Computed values

Crystal, Space group, System, experiment, Method, Result
CdMgSeTe, Pmn21, on the lattice of HgMgSeTe, -, SCAN, calculated minimum direct band gap 1.597 eV
BaCrO4, I41/a, "-1.5% uniaxial strain along [100], other dimensions held", "unstrained BaCrO4 (Pnma): band gap 2.63 eV (powder, UV-visible diffuse reflectance)", DFT (PBEsol), calculated minimum direct band gap 2.581 eV
InAl6P7, R3m, +1% axial strain in the [11-20] direction, -, DFT (PBEsol), calculated minimum direct band gap 1.873 eV
NaIn3As2Se2, P-4m2, -, -, SG4, calculated minimum direct band gap 0.288 eV
YIrH6, R-3m, -, -, DD-PBE0, calculated minimum direct band gap 3.610 eV
C3H9ClSi, P21/m, under an applied pressure of 1 GPa, -, DD-RSH-CAM, calculated minimum direct band gap 9.797 eV
Na3SbO4, P-43n, -, -, DFT (PBEsol), calculated minimum direct band gap 2.341 eV
MgS, P3m1, -, -, GW (G₀W₀@r²SCAN), calculated minimum direct band gap 5.342 eV
Ga2SiO5, Cmcm, -, -, hybrid DFT (HSE06), calculated minimum direct band gap 5.508 eV; median optical transition energy 13.40 eV
Na2LaReN4, I-4, -, -, HSEsol, calculated minimum direct band gap 2.822 eV
C6H6IP, P21/m, -, -, HSE06+D3, calculated minimum direct band gap 3.834 eV
ramsdellite TiO2, -, -1.2% axial strain in the [001] direction, "unstrained TiO2 (anatase, I41/amd): smallest direct gap 3.5 eV", SCAN0, calculated minimum direct band gap 5.338 eV